r²SCAN predicts that hexagonal Zr3Ti2Mn3 in P6/mmm has a volume of 17.8 A^3/atom. r²SCAN gives InTaO in P1 a volume of 17.3 A^3/atom. r²SCAN gives orthorhombic HfMnP in Pnma a volume of 14.3 A^3/atom. r²SCAN+rVV10 predicts that CuSc2O3(TeO3) in P-1 has a volume of 13.1 A^3/atom. r²SCAN gives VN in P-43m (no spin) a volume of 8.6 A^3/atom. In experiments on VN (Fm-3m), the volume is 8.82 Å³/atom (293 K, diffraction). r²SCAN+rVV10 gives triclinic Ag4(S2O7)(SO4) in P1 a volume of 13.3 A^3/atom. r²SCAN+rVV10 predicts that triclinic BiSi2O4 in P-1 has a volume of 17.7 A^3/atom. r²SCAN+rVV10 gives triclinic Cs8O(N3)3(SeO4)F in P1 a volume of 23.4 A^3/atom. r²SCAN+rVV10 gives hexagonal BC2N in P-6m2 a volume of 8.7 A^3/atom. HSE06 predicts that tetragonal CsMnTe2 in I-4m2 has a volume of 39.1 A^3/atom. r²SCAN+rVV10 predicts that monoclinic FeHfZrS5 in P2/c has a volume of 21.7 A^3/atom. r²SCAN+rVV10 gives triclinic Au2IrWSe6 in P1 a volume of 23.6 A^3/atom. r²SCAN predicts that CrB2 in R-3m has a volume of 7.8 A^3/atom. Experimentally, CrB2 (P6/mmm) has a volume of 7.82 Å³/atom (diffraction). r²SCAN gives trigonal Ta3O4N in P3c1 a volume of 11.9 A^3/atom. r²SCAN predicts that cubic Zr4C3 in Pm-3m has a volume of 14.8 A^3/atom. r²SCAN predicts that NbMoMn4InSn in P4/mmm has a volume of 16.4 A^3/atom.